| compound | symmetry | system | method | remark | result | experiment |
|---|---|---|---|---|---|---|
| AgAu$_3$C$_4$N$_4$S$_4$ | Pm, #6 | - | DFT (r2SCAN) | - | mean electronic dielectric constant ε$_∞$ 4.779; polarization-averaged long-wavelength refractive index 2.186 | - |
| SrLaO$_4$ | Cm, #8 | (100) plane strained biaxially by +1.5% | PET-OMat-S (machine-learned potential) | - | volume 17.0 Å^3/atom | - |
| Al$_6$P$_5$As | P$\bar{4}$m2, #115 | - | GFN1-xTB (tight binding) | - | bulk modulus B 69 GPa | - |
| BaIn$_2$P$_2$ | R$\bar{3}$m, #166 | - | DFT-LDA | - | volume 26.5 Å^3/atom | BaIn2P2 (P21/m): volume 26.92 Å³/atom (90 K, diffraction) |
| Sc3MoRu4 | P4/mmm | - | SevenNet-0 (machine-learned potential) | - | bulk modulus B 182 GPa | - |
| CsGeSbCl$_6$ | P312, #149 | - | DFT (PBEsol) | - | softest optical mode frequency at q = 0 (negative if unstable) -77.79 1/cm; mean electronic dielectric constant ε$_∞$ 3.386; polarization-averaged long-wavelength refractive index 1.840; birefringence (n$_e$ − n$_o$) -0.242 | - |
| CuInSiS4 | I-4 | +1% biaxial strain in the (001) plane | r2SCAN+D4 | - | ε(0) 9.0 | - |
| ordered Sc$_{0.5}$Al$_{0.5}$N | P3m1, #156 | (0001) plane strained biaxially by -1.6% | DFT (r2SCAN) | - | calculated energy gap 3.34 eV | - |
| Zr$_2$TiNb$_6$ | Fmmm, #69 | - | AM05 | doubtful: it includes the strain energy of another functional's geometry | mixing enthalpy with respect to I4/mmm TiNb$_2$ and I4/mmm ZrNb$_2$ 12.56 meV atom⁻¹ | - |
| HfPtPd$_2$ | P4/mmm, #123 | - | RPA@r2SCAN | - | E$_{form}$ -1.00 eV atom⁻¹ | - |
| Y$_2$Ag$_2$Ga | Cmmm, #65 | - | DFT (r2SCAN) | - | DOS near E$_F$ (about ±0.2 eV) 0.617 states/eV per atom | - |
| Mg$_3$SnSe$_4$ | Cmmm, #65 | - | DFT (r2SCAN) | - | bulk modulus B 63 GPa | - |
| ZrTaNiSi3 | Amm2 | - | hybrid DFT (HSE06) | - | calculated energy gap 0.00 eV | - |
| Rb$_4$AlGa$_3$Si$_2$Ge$_2$ | Imm2, #44 | +0.8% axial strain in the [001] direction | PET-MAD-S 1.6+D3(BJ) (machine-learned potential) | - | volume 29.2 Å^3/atom | - |
| Si2SO3 | C2 | - | BLYP | doubtful: it includes the strain energy of another functional's geometry | mixing enthalpy with respect to I$\bar{4}$2d SiS$_2$ and I$\bar{4}$2d SiO$_2$ 60.44 meV atom⁻¹ | - |
| Sr$_2$HfSnO$_6$ | C2/m, #12 | - | r2SCAN+rVV10 | - | volume 13.4 Å^3/atom | - |
| Y2SiGe | Amm2 | - | HSEsol | - | volume 21.5 Å^3/atom | - |
| CdLaY | Cmcm, #63 | - | hybrid DFT (HSE06) | - | calculated energy gap 0.00 eV | - |
| ordered La$_5$Mg$_{0.5}$Cd$_{0.5}$ | I4/mmm, #139 | - | MACE-MPA-0 (machine-learned potential) | - | E$_{form}$ -0.07 eV atom⁻¹ | - |
| Cd$_2$SiGePAs$_3$ | P1, #1 | - | DFT (PBEsol) | - | v$_t$ (polycrystal) 2.513 km s⁻¹; Debye characteristic temperature from elastic data 291.3 K | - |
| Rb$_2$AgBi | Cmcm, #63 | - | DFT-LDA | - | v$_t$ (polycrystal) 1.175 km s⁻¹; Debye characteristic temperature from elastic data 119.3 K | - |
| Ba$_2$SrPbTe$_2$S$_2$ | P2/m, #10 | - | hybrid DFT (HSE06) | - | calculated energy gap 2.73 eV | - |
| Ba$_2$CaSi$_6$ | R$\bar{3}$, #148 | - | DFT-LDA | - | E$_{form}$ -0.42 eV atom⁻¹ | - |
| Ir$_2$MgAl | P4/mmm, #123 | - | DFT (r2SCAN) | - | DOS near E$_F$ (about ±0.2 eV) 0.246 states/eV per atom; average Fermi velocity 9.473 10⁵ m/s | - |